Q: What does r²SCAN give for NbMoCN (P3m1)?
A: The average volume per atom is 10.7 A^3/atom.

Task: estimate the PBEsol result for intermetallic TiNbTaAl5 (P4/mmm, No. 123).
Answer: average volume per atom 16.0 A^3/atom

Task: estimate the rev-vdW-DF2 result for D022 niobium trialuminide (I4/mmm, No. 139).
Answer: average volume per atom 16.0 A^3/atom

Q: What does PBEsol give for 2H-copper indium oxide (P6_3/mmc, No. 194) (at 4 GPa)?
A: The average volume per atom is 13.3 A^3/atom.
When CuInO2 (R-3m) at ambient pressure is measured, the volume is 13.60 Å³/atom (diffraction).

Q: What does GFN1-xTB (tight binding) give for zinc-blende GaAs (F-43m) (-1.2% biaxial strain in the (001) plane)?
A: The average volume per atom is 23.8 A^3/atom.
Experimentally, unstrained GaAs (F-43m) has a volume of 22.59 Å³/atom (diffraction).

Task: estimate the revTPSS result for Al1 In2 N2 P1 (I-4m2, No. 119).
Answer: average volume per atom 16.3 A^3/atom

Task: estimate the MS2 result for LiBaAs (P63/mmc).
Answer: average volume per atom 26.9 A^3/atom

Task: estimate the PBEsol result for lanthanum diiodide (LaI2) (Fm-3m, No. 225).
Answer: average volume per atom 37.8 A^3/atom
Experimentally, LaI2 (I4/mmm) has a volume of 35.81 Å³/atom (diffraction).

Q: What does PBE give for BN (F-43m) (+1.2% uniaxial strain along [001])?
A: The average volume per atom is 6.0 A^3/atom.
Measurements on unstrained BN (F-43m) find a volume of 5.91 Å³/atom (diffraction).

Task: estimate the PET-MAD-S 1.6 (machine-learned potential) result for intermetallic RuIrAgMo (P3m1, No. 156).
Answer: average volume per atom 15.0 A^3/atom

Task: estimate the PET-OMAD-S (machine-learned potential) result for L12 ZrIr3 (-1.5% biaxial strain in the (001) plane).
Answer: average volume per atom 15.0 A^3/atom
In experiments on unstrained ZrIr3 (Pm-3m), the volume is 15.29 Å³/atom (diffraction).

Task: estimate the LDA result for potassium sodium sulfide (K3Na5S4) (P-43m, No. 215).
Answer: average volume per atom 25.4 A^3/atom